Simulation summary

Formula, Space group, Case, Functional, Remark, Result, measured
MgAgAl4, C2/m, +1.6% biaxial strain in the (001) plane, PBEsol, -, V/N 17 Å3/atom, -
montroydite (HgO), Pnma, -, LDA, -, V/N 15 Å3/atom, volume = 16.07 Å³/atom (diffraction)
TiPtAl, P6_3/mmc, +2.4% uniaxial strain along [11-20], PET-MAD-S 1.6 (machine-learned potential), -, V/N 15 Å3/atom, -
SrPbTi2O6, Pmm2, on the lattice of CaPbTi2O6, r²SCAN, -, computed band gap 2.7 eV, Pb0.5Sr0.5TiO3 (alloy): optical gap = 3.55 eV (film)
Pt2CdGa, P4/mmm, -, HISS+SOC, -, DOS within ~0.2 eV of E_F 0.199 states/eV per atom; average Fermi velocity 9.901 10⁵ m/s, -
La3AuGa2, P4/mmm, -2.25% biaxial strain in the (001) plane, r²SCAN, -, strain component in the direction normal to (001) 2.843 %, -
LaMg4Ge3, P4/mmm, -, PBEsol, -, compression modulus 60 GPa, -
TiAg4Al, Cmmm, -, r²SCAN, -, DOS within ~0.2 eV of E_F 0.380 states/eV per atom, -
Nb4PdAg, Cmmm, -, HSE06, -, computed band gap 0.0 eV, -
Ba3Ag2Cd2As4, P-3m1, -, B1WC, -, computed band gap 0.6 eV, -
K3AuC4N4, R3c, -, optB86b-vdW, doubtful: it includes the strain energy of another functional's geometry, ΔE_f -0.2 eV per atom, -
Sc2AgP2O, C2/m, -, AM05, doubtful: it includes the strain energy of another functional's geometry, ΔE_f -1.6 eV per atom, -
LaYRu2Co2B4, C222, -, BEEF-vdW, -, V/N 14 Å3/atom, -
1T-vanadium diselenide, P-3m1, +0.8% biaxial strain in the (0001) plane, LDA, without LO-TO splitting, highest phonon wavenumber at q = 0 (without LO–TO splitting) 356 cm-1, -
Pb4MgS5, R-3m, -, HISS, -, V/N 25 Å3/atom, -
RbCsAgAu3P2, Cm, -, PET-OMat-S (machine-learned potential), -, compression modulus 26 GPa, -
Li2CdSnSeSTe2, Cm, -, PBEsol, -, V/N 28 Å3/atom, -
Cd6HgSe3Te4, R3m, -, PBEsol, -, V/N 32 Å3/atom, -
Mg3Zn3HfO8, C2/m, -, r²SCAN, -, average Hf-site bond length (6 nearest neighbors) 2.058 Å, -
SrPdO3, C2/m, +2% biaxial strain in the (010) plane, r²SCAN, -, V/N 14 Å3/atom, -
ZnCu2GeTeSe3, Cm, -, HSE06, -, V/N 23 Å3/atom, -
BaMg2InGa, I4mm, -, PET-MAD-S 1.6 (machine-learned potential), -, minimum optical phonon frequency ω_min at the Γ point (imaginary modes negative) 73.36 cm-1, -
ScZr2N3, Immm, -, PBEsol, without LO-TO splitting, highest phonon wavenumber at q = 0 (without LO–TO splitting) 542 cm-1, -
ordered Ba0.5Sr0.5W0.5Mo0.5O4, I-4, -, PET-OMat-S (machine-learned potential), -, V/N 16 Å3/atom, -
TaAu, P4/mmm, -, PET-OMat-S (machine-learned potential), -, V/N 18 Å3/atom, -
Al7NP3As3, R3m, -, PET-OMat-S+D3(BJ) (machine-learned potential), -, "elastic stiffness constant C44 35.49 GPa; ν (Hill average) 0.314; Vickers hardness predicted by an empirical model 5.452 GPa; speed of sound (longitudinal, polycrystalline) 6.531 km/s; transverse wave speed c_T in a polycrystalline solid 3.402 km/s; θ_D^el 419.0 K", -
AlB3N4, Pm, -0.5% uniaxial strain along [001], HSE06, -, computed band gap 4.3 eV, -
CoNiCuAl2, P3m1, +4.5% shear strain between [0001] and [1-100], HSE06, -, computed band gap 0.0 eV, -
NbCoNiSi2, I-4m2, -, HSE06, doubtful, "elastic stiffness constant C44 103.9 GPa; ν (Hill average) 0.287; speed of sound (longitudinal, polycrystalline) 6.865 km/s; transverse wave speed c_T in a polycrystalline solid 3.752 km/s; θ_D^el 531.4 K", -
YPd2Al, P6_3/mmc, -, r²SCAN+SOC, -, DOS within ~0.2 eV of E_F 0.550 states/eV per atom, -
Pd9InSb2, P-3m1, +2.25% shear strain between [0001] and [1-100], SevenNet-0 (machine-learned potential), without LO-TO splitting, highest phonon wavenumber at q = 0 (without LO–TO splitting) 169 cm-1, -
Hg2Zn4S5Se, R3m, +1% biaxial strain in the (0001) plane, r²SCAN, -, minimum optical phonon frequency ω_min at the Γ point (imaginary modes negative) 20.86 cm-1, -